{"formula": "tetragonal RbAgC2 (rubidium silver carbide)", "sg": "P4/mmm", "xc": "DD-r2SCANH", "computed band gap [eV]": 4.87}
{"formula": "tetragonal intermetallic Mo4WRu3", "sg": "P4/mmm", "xc": "hybrid DFT (HSE06)", "computed band gap [eV]": 0.00}
{"formula": "TaWSe3S", "sg": "Pm", "case": "-1.5% biaxial strain in the (001) plane", "xc": "HSE06+D3(BJ)", "computed band gap [eV]": 0.00}
{"formula": "cubic Sr2ZrPdO6 (strontium zirconium palladium oxide)", "sg": "Fm-3m", "xc": "hybrid DFT (HSE06)", "computed band gap [eV]": 3.20}
{"formula": "tetragonal CuCoPd2As2 (copper cobalt palladium arsenide)", "sg": "P-4m2", "xc": "HISS", "remark": "doubtful: the cell isn't fully relaxed", "computed band gap [eV]": 0.00}
{"formula": "monoclinic Fr2K3I2Br3", "sg": "C2/m", "xc": "DD-PBE0", "computed band gap [eV]": 6.35}
{"formula": "orthorhombic KCuS (potassium copper sulfide)", "sg": "Cmcm", "xc": "WC", "computed band gap [eV]": 1.76}
{"formula": "monoclinic LaAlSe2 (lanthanum aluminum selenide)", "sg": "P2_1", "xc": "hybrid DFT (HSE06)", "computed band gap [eV]": 0.60}
{"formula": "ferroelectric orthorhombic hafnium(IV) oxide", "case": "biaxially strained by -1% in the (100) plane", "xc": "hybrid DFT (HSE06)", "computed band gap [eV]": 6.14, "observed": "unstrained HfO2 (monoclinic, P21/c): band gap 6.0 eV (approximate)"}
{"formula": "magnesium monoxide", "case": "+2% [001] uniaxial strain, lateral dimensions fixed", "xc": "evGW0@r2SCAN", "computed band gap [eV]": 7.91, "observed": "unstrained MgO (Fm-3m): band gap 7.7 eV (approximate)"}
{"formula": "orthorhombic copper germanium selenide", "sg": "Imm2", "case": "in the Cu2GeS3 lattice", "xc": "WC", "computed band gap [eV]": 0.00, "observed": "unstrained Cu2GeSe3 (diamond type): band gap 0.8 eV"}
{"formula": "AlBN2", "sg": "P-4m2", "xc": "DD-r2SCANH", "computed band gap [eV]": 5.18}
{"formula": "Cu3Co", "sg": "Pmmm", "xc": "rVV10", "computed band gap [eV]": 0.00}
{"formula": "tetragonal CuAgCdSnS4", "sg": "I-4", "xc": "GAM", "computed band gap [eV]": 0.40}
{"formula": "cubic magnesium fluorotitanate", "sg": "Fm-3m", "xc": "hybrid DFT (HSE06)", "computed band gap [eV]": 6.94}
{"formula": "cubic tetranickel nitride", "sg": "Pm-3m", "xc": "DFT (LDA)", "computed band gap [eV]": 0.00}
{"formula": "trigonal Hf2NbTe6 (hafnium niobium telluride)", "sg": "P-31m", "xc": "HISS", "computed band gap [eV]": 0.00}
{"formula": "half-Heusler LuNiSb", "sg": "F-43m", "case": "pressure: 2 GPa", "xc": "DFT (LDA)", "computed band gap [eV]": 0.23}
{"formula": "cubic intermetallic LiYAuGa", "sg": "F-43m", "xc": "MS2", "computed band gap [eV]": 0.25}
{"formula": "tetragonal intermetallic FePt2Cu", "sg": "P4/mmm", "xc": "hybrid DFT (HSE06)", "computed band gap [eV]": 0.00}
{"formula": "rock-salt hafnium(III) nitride", "sg": "Fm-3m", "xc": "hybrid DFT (HSE06)", "computed band gap [eV]": 0.00, "observed": "band gap 0 eV (a metal, no gap)"}
{"formula": "monoclinic Sn5Ge3Si2", "sg": "Cm", "xc": "hybrid DFT (HSE06)", "computed band gap [eV]": 0.42}
{"formula": "trigonal Ga2AlBAs4", "sg": "P3m1", "xc": "TPSSh", "computed band gap [eV]": 0.53}
{"formula": "hexagonal MoVTe4 (molybdenum vanadium telluride)", "sg": "P-6m2", "case": "-3% uniaxial strain parallel to [1-100]", "xc": "optB88-vdW", "computed band gap [eV]": 0.00}
{"formula": "NaYSe2", "sg": "R-3m", "case": "on the lattice of NaInSe2", "xc": "DFT-PBEsol", "computed band gap [eV]": 1.44}
{"formula": "In3GaP3Sb", "sg": "R3m", "case": "on the lattice of In3GaAs3Sb", "xc": "hybrid DFT (HSE06)", "computed band gap [eV]": 0.25}
{"formula": "stannite Cu2MnSnS4", "sg": "I-42m", "case": "+0.5% biaxial strain in the (110) plane", "xc": "PBEsol+DMFT", "computed band gap [eV]": 0.61, "observed": "unstrained Cu2MnSnS4 (stannite, I-42m): band gap 1.59 eV (direct)"}
{"formula": "tetragonal In3BN2P2", "sg": "P-4m2", "case": "biaxially strained by +0.75% in the (001) plane", "xc": "hybrid DFT (HSE06)", "computed band gap [eV]": 0.00}
{"formula": "monoclinic intermetallic Cu3Au2Sn", "sg": "C2/m", "case": "biaxially strained by -3% in the (010) plane", "xc": "WC", "computed band gap [eV]": 0.00}
{"formula": "Al2In2PAsSb2", "sg": "Fmm2", "case": "+2% uniaxial strain along [100], other dimensions held", "xc": "hybrid DFT (HSE06)", "computed band gap [eV]": 0.91}
{"formula": "tetragonal NaBaZr2O6 (sodium barium zirconium oxide)", "sg": "P4/mmm", "xc": "BEEF-vdW", "computed band gap [eV]": 0.00}
{"formula": "trigonal MgCd2As2 (magnesium cadmium arsenide)", "sg": "P-3m1", "xc": "sX-LDA", "computed band gap [eV]": 0.20}